Computed values

Formula; Symmetry; Case; lab value; Method; Volume [Å³/atom]
orthorhombic La₂RuC; Immm; -; -; optB88-vdW; 26.2
tetra-auricupride (AuCu); -; -2.4% uniaxial strain along [001]; unstrained AuCu (P4/mmm): volume 14.39 Å³/atom (diffraction); PBEsol; 14.2